First-principles data

- Ga3Al4As7 (R3m, no. 160), +1.5% [1-100]/[0001] shear strain: DFT-PBE hole effective mass m_h* harmonically averaged over directions 0.169 mₑ, energy relative to the unstrained structure 0.597 meV per atom, shearing stress (τ) 0.542 GPa
- Cr4InAgSe8 (F-43m, no. 216): DFT (LDA) net magnetic moment μ 0.85 μB/atom
- Pt2Si3 (P6_3/mmc, no. 194): r2SCAN+SOC (remark: doubtful: it includes the strain energy of another functional's geometry) E_form -0.52 eV atom⁻¹
- zinc-blende InP (F-43m), -1% biaxial strain in the (001) plane: GW (G0W0 from PBE) calculated E_g^dir 1.053 eV [observed: unstrained InP (cubic (-43m), F-43m): band gap = 1.35 eV]
- InSc4N5 (Immm, no. 71): DFT-PBEsol B_0 206 GPa
- Ta3Hf (P-6m2, no. 187): DFT-PBEsol ρ 15.96 g/cm³, average distance from each atom to its closest neighbor 2.912 Å, unit-cell parameter a 2.912 Å, c 10.22 Å, mean bond length between the Ta site and its 12 nearest neighbours 2.980 Å
- TiSeN2S (I-4m2, no. 119): PET-MAD-S 1.6 (machine-learned potential) atomic volume 14.4 Å^3/atom
- PtAg3 (Pm-3m, no. 221), (001) plane strained biaxially by +2.25%: DFT (r2SCAN) atomic volume 16.8 Å^3/atom
- CdAlInO4 (R3m, no. 160): DFT-PBE ρ 5.964 g/cm³, average distance from each atom to its closest neighbor 2.016 Å, unit-cell parameter a 3.358 Å, c 27.21 Å, mean bond length between the Cd site and its 4 nearest neighbours 2.175 Å
- FeMnP2S6, 2D sheet: DFT (r2SCAN) net magnetic moment μ 0.90 μB/atom
- InAlPAs (R3m, no. 160), (11-20) plane strained biaxially by +0.8%: DFT-PBE atomic volume 25.2 Å^3/atom
- α-Ga4GeO8 (C2/m), at 6 GPa: BLYP atomic volume 11.3 Å^3/atom [observed: Ga4GeO8 (C2/m) at ambient pressure: volume = 10.84 Å³/atom (diffraction)]
- SnWO5 (I4mm): HSE06@PBE calculated E_g^dir 4.012 eV
- TiNbSi4 (F222), +0.5% biaxial strain in the (100) plane: DFT-PBEsol atomic volume 14.2 Å^3/atom
- cadmium phosphide (Pn-3m, no. 224): MACE-MPA-0 (machine-learned potential) E_form 0.13 eV atom⁻¹ [observed: Cd3P2 (P42/nmc): formation enthalpy = -24 kcal/mol]
- silicon carbide (P-6m2, no. 187): DFT-PBE ρ 3.632 g/cm³, average distance from each atom to its closest neighbor 2.097 Å, unit-cell parameter a 2.865 Å, c 2.579 Å, minimum nearest-neighbour distance for Si 2.097 Å [observed: SiC (4-layer polytype, P63mc): density = 3.18 g/cm³ (ceramic, sintered, mixed 4H/6H, powder with 0.38 wt% O)]
- Al2B3N5 (Cm, no. 8), (001) plane strained biaxially by -4.5%: PET-OMat-S (machine-learned potential) energy relative to the unstrained structure 63.24 meV per atom, mean in-plane normal stress in the tension-positive convention -27.60 GPa
- titanium dioxide (P4_2/nmc, no. 137): DFT (r2SCAN) lowest optical phonon frequency at Γ (imaginary shown as negative) -70.08 cm-1, average ε_∞ 7.087, zero-frequency electronic refractive index (directional average) 2.662, birefringence (n_e − n_o) -0.426 [observed: TiO2 (anatase, I41/amd): refractive index = 2.6 (at 589 nm, single value); TiO2 (phase not stated): size of the birefringence = 0.287 (single crystal); TiO2 (rutile, P42/mnm): electronic permittivity = 7 (single crystal, direction not clearly stated)]
- Lu2MgO4 (I4/mmm, no. 139): SevenNet-l3i5 (machine-learned potential) lowest optical phonon frequency at Γ (imaginary shown as negative) -149.0 cm-1
- Ti2ZrBa3O9 (P4mm, no. 99), at p = 5 GPa: DFT-PBEsol unit-cell parameter a 4.021 Å, c 11.98 Å, ρ 6.369 g/cm³, average distance from each atom to its closest neighbor 2.135 Å, shortest center-to-vertex distance in the O coordination polyhedron 1.896 Å, longest center-to-vertex distance in the O coordination polyhedron 2.087 Å
- Al2InN3 (P-3m1), -1% biaxial strain in the (0001) plane: DFT (LDA) hole effective mass m_h* harmonically averaged over directions 0.740 mₑ
- GaSc4Y3N8 (Pmmm, no. 47): DFT-PBEsol Hill shear modulus 126.6 GPa, Hill Young's modulus E_H 311.0 GPa
- BiAlSc2O6 (R3, no. 146), (0001) plane strained biaxially by +1%: PET-MAD-S 1.6 (machine-learned potential) energy relative to the unstrained structure 2.613 meV per atom, mean in-plane normal stress in the tension-positive convention 3.669 GPa
- CoRhAs (Pnma, no. 62), uniaxial [010] strain of +3.6%: DFT-PBE net magnetic moment μ 0.13 μB/atom